DFT results

antiperovskite Ti3AlC / r2SCAN / density of states within about 0.2 eV of the Fermi level 0.568 states/eV per atom / shear modulus (Hill average) 107.3 GPa / Young's modulus (Hill average) 263.7 GPa / elastic constant C11 335.2 GPa / elastic constant C12 75.13 GPa / elastic constant C44 94.38 GPa; vs measured: shear modulus = 83.4 GPa (powder), Young's modulus = 208.9 GPa (powder)
Sn3Si5 (R3m), at 8 GPa / r2SCAN / lattice constant a 4.021 Å / lattice constant c 39.60 Å / density 4.461 g/cm³ / mean distance to the nearest neighbour 2.431 Å / shortest distance from Sn to its first shell of neighbours 2.491 Å / longest distance from Sn to its first shell of neighbours 2.531 Å
Mo2S3Te (#6) / optB88-vdW / hole mass (harmonic mean over directions) 1.025 m_e
GaAl2Sb3 (#157) / r2SCAN / volume 29.3 Å³/atom
Ni2AuCd (#123), -1% uniaxial strain parallel to [100] / HSE06 / density of states within about 0.2 eV of the Fermi level 0.384 states/eV per atom / mean Fermi velocity 6.368 10⁵ m/s / energy relative to the unstrained cell 0.328 meV/atom / uniaxial stress, positive in tension -0.852 GPa
BaSrCaFeO6 (#216) / LDA / net magnetic moment 0.40 μB/atom
CdZn2SSe2 (#8), ε = +3% along [100], all other strain components zero / r2SCAN / energy relative to the unstrained cell 7.121 meV/atom / uniaxial stress, positive in tension 3.185 GPa
monoclinic copper germanium sulphide, biaxially strained by +0.5% in the (010) plane / M06-SX / theoretical smallest direct gap 1.515 eV; vs measured: unstrained Cu2GeS3 (Cc): band gap = 1.59 eV (exciton photoluminescence)
NaAlSe2 (#5), -1.2% uniaxial strain parallel to [010] / r2SCAN / lattice constant a 6.014 Å / lattice constant b 14.00 Å / lattice constant c 6.954 Å / density 2.359 g/cm³ / mean distance to the nearest neighbour 2.526 Å / shortest distance from Al to its first shell of neighbours 2.388 Å
gamma-molybdenum monocarbide (#187), biaxially strained by +2% in the (0001) plane / r2SCAN / lowest optical phonon at the zone centre (negative if imaginary) 497.1 cm⁻¹
trititanium aluminide (#139) / PBEsol (remark: without LO-TO splitting) / highest zone-center phonon frequency 331 cm-1
InAl6Sb3As4 (#12), pressurized to 8 GPa / MACE-MPA-0 (machine-learned potential) / volume 19.4 Å³/atom